CaIrO3 [Cmcm] was studied in r²SCAN, where its a-axis lattice constant equals 3.186 Å, its unit-cell edge length b equals 9.794 Å, its cell parameter along the c axis equals 7.298 Å, its mass per unit volume equals 8.174 g cm⁻³, its mean NN distance equals 2.079 Å and its mean bond length at the Ir site for 6-fold coordination equals 2.025 Å. Measurements on it find a = 3.136, b = 9.883, c = 7.299 Å (293 K, diffraction, on the paper's own axes).

A (111) film of VRu3 (about 9 Å thick) was studied in GGA-PBEsol, where its a-axis lattice constant equals 5.314 Å, its mean NN distance equals 2.499 Å and its distance between the outermost atomic planes equals 6.400 Å.

Within GGA-PBEsol, a substitutional Fe impurity at the Cu site (Fe<sub>Cu</sub>) (site 1 of 3) in rhombohedral Ca<sub>3</sub>Cu<sub>4</sub> [R-3, #148] (sublattice concentration 1/16) is found to have an a-axis lattice constant of 13.46 Å, a cell parameter along the c axis of 5.368 Å, an average distance from the impurity site to the 8 nearest atoms of 2.778 Å and a volume change per atom of -0.602 %.

Within r2SCAN+D3(BJ), a substitutional O impurity at the S site (O<sub>S</sub>) (next to 2 Mo and 1 W) in orthorhombic W<sub>2</sub>TiMoS<sub>8</sub> [Pmm2, #25] (sublattice concentration 1/32) is found to have an a-axis lattice constant of 3.180 Å, a unit-cell edge length b of 12.22 Å, a cell parameter along the c axis of 5.553 Å, an average distance from the impurity site to the 3 nearest atoms of 2.068 Å and a volume change per atom of -0.741 %.